formula  space group  functional  remark  result  experimental value
orthorhombic EuSeO3  Pmn2_1, no. 31  DFT-r2SCAN  the magnetic order is undecided  largest atomic moment 6.70 μB; magnetisation 0.96 T; lead of parallel spins over the best other order 1 meV per magnetic atom  -
monoclinic V7O15  Cm, no. 8  r²SCAN+U  -  largest atomic moment 1.43 μB; magnetisation 0.00 T; lead of parallel spins over the best other order -4 meV per magnetic atom  -
monoclinic Fe(OH)2F  Cc, no. 9  r²SCAN+U  -  largest atomic moment 4.00 μB; magnetisation 0.00 T; lead of parallel spins over the best other order -158 meV per magnetic atom  -
orthorhombic Gd4C2Cl5  Immm, no. 71  r²SCAN+rVV10  -  largest atomic moment 6.98 μB; magnetisation 0.00 T; size of the spin polarisation at Fermi level 0.0 %; lead of parallel spins over the best other order -22 meV per magnetic atom  -
Ba4FeTaO8  Cmmm  r²SCAN+U  -  largest atomic moment 4.00 μB; magnetisation 0.00 T; lead of parallel spins over the best other order -13 meV per magnetic atom  -
orthorhombic VPO4  Pmn2_1, no. 31  r²SCAN+rVV10  -  largest atomic moment 1.56 μB; magnetisation 0.38 T; lead of parallel spins over the best other order 2 meV per magnetic atom  VPO4 (Cmcm): ordered moment 0.8 μB (for V, at 2 K, by neutron diffraction, on a powder)
Am2Mo3Si4  P21/c  DFT-r2SCAN  -  largest atomic moment 6.00 μB; magnetisation 0.00 T; size of the spin polarisation at Fermi level 0.0 %; lead of parallel spins over the best other order -14 meV per magnetic atom  -
FeClF2  P42/mnm  r²SCAN+U  -  largest atomic moment 3.99 μB; magnetisation 0.00 T; lead of parallel spins over the best other order -85 meV per magnetic atom  -
SrCr2O4  Cmcm  r²SCAN+U  -  largest atomic moment 2.40 μB; magnetisation 0.00 T; lead of parallel spins over the best other order -38 meV per magnetic atom  -
rhombohedral RbGdO2  R-3m, no. 166  DFT-PBE  -  largest atomic moment 6.80 μB; magnetisation 0.00 T; lead of parallel spins over the best other order -7 meV per magnetic atom  -
tetragonal La2Mn2Si2N  P4_2/nmc, no. 137  DFT-r2SCAN  -  largest atomic moment 3.37 μB; magnetisation 0.00 T; size of the spin polarisation at Fermi level 0.0 %; lead of parallel spins over the best other order -34.1 meV per magnetic atom  -
cubic Fe2CoPt  Fm-3m, no. 225  r²SCAN+rVV10  -  largest atomic moment 3.22 μB; magnetisation 2.01 T; size of the spin polarisation at Fermi level 75 %; lead of parallel spins over the best other order 108 meV per magnetic atom  -
orthorhombic CaGd2TlN  Imma, no. 74  DFT-r2SCAN  -  largest atomic moment 6.96 μB; magnetisation 0.00 T; size of the spin polarisation at Fermi level 0.0 %; lead of parallel spins over the best other order -8 meV per magnetic atom  -
hexagonal U5Ge3C  P6_3/mcm, no. 193  DFT-r2SCAN  the magnetic order is undecided  largest atomic moment 2.60 μB; magnetisation 0.83 T; size of the spin polarisation at Fermi level 83 %; lead of parallel spins over the best other order 3 meV per magnetic atom  -
Ba5Mn6C2P6  Cm  DFT-r2SCAN  -  largest atomic moment 3.70 μB; magnetisation 0.00 T; size of the spin polarisation at Fermi level 0.0 %; lead of parallel spins over the best other order -461 meV per magnetic atom  -
cubic LiAgF3  Im-3, no. 204  DFT-r2SCAN  -  largest atomic moment 0.39 μB; magnetisation 0.11 T; size of the spin polarisation at Fermi level 100 %; lead of parallel spins over the best other order 0.0 meV per magnetic atom  -